HSE03 predicts that β-WB has a volume of 10.3 Å^3/atom. In the lab, WB (I41/amd) shows a volume of 10.27 Å³/atom (diffraction).

HSEsol predicts that orthorhombic MnCrSb₂O₈ (space group Cmmm, orthorhombic) (under +2.25% shear between [010] and [100]) has a maximum local spin moment of 3.763 μB.